La₂FeCoO₆ in R3̄, uniaxial strain ε = -1.5% along [0001] | B3PW91 | calculated band gap: 3.02 eV
Ag4InGa in Cmcm | HSE12s | calculated band gap: 0.00 eV
4H-tin(IV) sulfide in P6₃mc, uniaxial strain ε = -2% along [112̄0] | rev-vdW-DF2 | calculated band gap: 1.00 eV; vs measured: unstrained SnS2 (4-layer polytype, P63mc): band gap = 2.22 eV (optical absorption)
LaAg₅Se₄ in C2/m, +1.6% biaxial strain in (100), no Poisson relaxation | DFT (PBEsol) | calculated band gap: 0.00 eV
Ag₄Ga₄SeSTe₆ in Pm, same cell size and shape as In₄Ga₄SeSTe₆ | BEEF-vdW | calculated band gap: 0.00 eV
K3In2Br5 in I4/mmm, -3.6% biaxial strain in the (100) plane, other dimensions held | evGW@r2SCAN | calculated band gap: 2.90 eV
Sc6HfZrO2 in Cm | AM05 | calculated band gap: 0.00 eV
ZnSc₂SnN₄ in Pm, same cell size and shape as ZnGa₂SnN₄ | r2SCAN meta-GGA | calculated band gap: 1.57 eV
LaNi12B6 in R-3m | DFT (PBEsol) | calculated band gap: 0.00 eV; vs measured: LaNi12B6 (phase not stated): band gap = 0 eV (a metal, no gap)
OF₂ (oxygen difluoride) in Pnma | HSE06+D3(BJ) | calculated band gap: 5.34 eV
AgGaSe₂ (AGSe) in P4₂/m | LAK | calculated band gap: 2.69 eV; vs measured: AgGaSe2 (chalcopyrite, I-42d): band gap = 1.8 eV (298 K, direct)
Cs₂MoOCl₅ in I4mm | HSE06 hybrid DFT | calculated band gap: 2.72 eV
In₇Pb₅ in Pmm2, +2.25% biaxial strain in (001), no Poisson relaxation | HISS | calculated band gap: 0.00 eV
C₈H₈BrNSe₂ in P2₁, under an applied pressure of 2 GPa | HISS | calculated band gap: 2.07 eV
LaIr₂Sn₂ in I4/mmm | DFT (PBEsol) | calculated band gap: 0.00 eV
SnGeSi3 in C2/m | DFT (PBEsol) | calculated band gap: 0.26 eV